First-principles data

HSE06+D3 predicts that CdS in P6_222 has a formation energy of -0.67 eV per atom. Measurements on CdS (wurtzite, P63mc) find a formation enthalpy of -35.7 kcal/mol, or -0.774 eV/atom (298 K).

HSE06 predicts that La2PdSe3 in Pnma has a calculated band gap of 0.77 eV.

HSEsol gives Al2ZnGeN4 in I-42m a volume of 10.7 Å³ per atom.

r2SCAN predicts that V4MgSe8 in F-43m has a depth of absorption at 30.4 nm by TDDFT of 110.2 nm, a depth of absorption at 58.4 nm by TDDFT of 18.5 nm, a reflectance at 30.4 nm by TDDFT of 0.08 % and a reflectance at 58.4 nm by TDDFT of 10.4 %.

r2SCAN gives MgCrO4 in Cmcm a lattice thermal conductivity in its best direction at 300 K by the Boltzmann equation in r2SCAN of 13.30 W/(m K) and a rise in the lattice thermal conductivity in r2SCAN at 300 K with one isotope of each element of 1.01 %.

r2SCAN+U predicts that Cu2Sr4O7 in P2_1/c has a bulk modulus of 105 GPa.

r2SCAN predicts that AuPd4Mg3 in Pmmm has a magnetic moment of 0.00 μB per atom.

r2SCAN predicts that the (331) surface of zinc-blende CdSe in F-43m (remark: may be polar) has a surface energy of 0.53 J/m².

Boltzmann equation in PET-OMat, on a structure that the potential relaxed and DFT didn't gives V2Cu5O10 in P-1 (temperature: 300) a mean lattice thermal conductivity at 300 K by the Boltzmann equation in a learned potential of 2.04 W/(m K), a lattice thermal conductivity in its best direction at 300 K by the Boltzmann equation in a learned potential of 3.08 W/(m K), a lattice thermal conductivity in its worst direction at 300 K by the Boltzmann equation in a learned potential of 1.16 W/(m K), a ratio of the best direction's lattice thermal conductivity to the worst's at 300 K by the Boltzmann equation in a learned potential of 2.66, a mean lattice thermal conductivity with one isotope of each element at 300 K by the Boltzmann equation in a learned potential of 2.04 W/(m K) and a mean width of the phonons, as a share of their frequency, at 300 K by the Boltzmann equation in a learned potential of 4.58 %.

HSE06 predicts that Zn2PbO4 in Imma has a calculated band gap of 1.80 eV.

r2SCAN predicts that Zr3HfO in C2/m has a bulk modulus of 130 GPa.

r2SCAN gives the PdF2-type MgF2 (201) surface a surface energy of 0.85 J/m².

r2SCAN+rVV10 predicts that cubic BAs in F-43m has a bulk modulus of 143 GPa. When it is measured, the bulk modulus is 148 GPa (zinc blende).

AMSET without the carriers' screening of phonons (r2SCAN's bands fitted to HSE06's, with spin-orbit coupling) gives Mg2Cu3SbO6 in R-3c a mobility of electrons at 900 K by AMSET of 12 cm²/(V s), a peak power factor with electrons at 900 K by AMSET of 4.7 μW/(cm K²), a Seebeck coefficient with 10¹⁹ electrons per cm³ at 900 K by AMSET of -362 μV/K, a peak figure of merit with electrons at 900 K for an assumed lattice of 0.33, a mobility of electrons at 900 K by AMSET along the second-best axis of 10 cm²/(V s) and a rate at which polar phonons scatter electrons in the pure crystal at 900 K of 214.5 per ps.

perturbation theory (r2SCAN) gives ordered ZnSe0.2S0.8 in I-4 (temperature: 900, bands: hse06, carriers: electrons, doping: 19) an electronic permittivity, as AMSET was given it of 5.6.

Boltzmann equation in r2SCAN gives Y3SbO7 in Cmcm a share of the lattice thermal conductivity that is tunnelling between modes at 300 K by the Boltzmann equation in r2SCAN of 26.78 %, a ratio of the lattice thermal conductivity in r2SCAN at 300 K in the best direction to that in the worst of 1.7, a lattice thermal conductivity in r2SCAN at 300 K in the worst direction of 1.83 W/(m K), a mean width of the phonons, as a share of their frequency, in r2SCAN at 300 K of 7.6 % and a mean lattice thermal conductivity at 300 K by the Boltzmann equation in r2SCAN of 2.30 W/(m K).

Boltzmann equation in r2SCAN+U, with Mg's mass set to 300 gives MnMgP2O7 in C2 (temperature: 300, mass of: Mg, mass: 300.0) (remark: without scattering by spins) a lattice thermal conductivity along b at 300 K by the Boltzmann equation in r2SCAN+U, with one element's mass changed of 1.20 W/(m K) and a lattice thermal conductivity along c at 300 K by the Boltzmann equation in r2SCAN+U, with one element's mass changed of 1.68 W/(m K).

r2SCAN predicts that Pb2Pt3Te2 in R-3m has a formation energy of -0.27 eV per atom.

the Bethe-Salpeter equation (on r2SCAN's bands) predicts that CaN6 in Fddd (gap: HSE06) has a binding energy of the lowest singlet exciton by the Bethe-Salpeter equation of 2.107 eV, a height of the first bright exciton above the lowest singlet of 1777 meV, a separation of the lowest singlet from the first that isn't dark of 481 meV and a height of the lowest singlet exciton above the lowest triplet of 1054.4 meV.

strained cells' levels (r2SCAN, without spin-orbit coupling) predicts that Zn2AsI in I-42d has a holes' deformation potential of 2.2 eV.

r2SCAN predicts that V-phase AlSc2Si2 has a product of λ and the phonons' mean square energy in r2SCAN, with any correction for spin-orbit coupling of 282 meV² and a logarithmic mean energy of the phonons that couple in r2SCAN, with any correction for spin-orbit coupling of 27.9 meV.

r2SCAN gives CaFe2Si2 in I4/mmm a density of 4.37 g/cm³, an energy above competing phases of 33 meV/atom, a cohesive energy of 4.50 eV/atom and a states at Fermi level of 0.37 per eV per atom.

r2SCAN predicts that EuLi2SiTe4 in I-42m has a density of 4.93 g/cm³, an energy above competing phases of 14 meV/atom and a cohesive energy of 3.36 eV/atom.

r2SCAN gives Zn2SiTe4 in I-42m a lattice thermal conductivity along a at 300 K by the Boltzmann equation in r2SCAN of 4.67 W/(m K), a lattice thermal conductivity along b at 300 K by the Boltzmann equation in r2SCAN of 4.67 W/(m K), a lattice thermal conductivity along c at 300 K by the Boltzmann equation in r2SCAN of 6.91 W/(m K), a free path beyond which half of the heat is carried at 300 K by the Boltzmann equation in r2SCAN of 113.5 nm, a mean lattice thermal conductivity with one isotope of each element at 300 K by the Boltzmann equation in r2SCAN of 5.55 W/(m K) and a share of the heat-carrying phonons' scattering that is by four-phonon collisions at 300 K by the Boltzmann equation in r2SCAN of 9.6 %.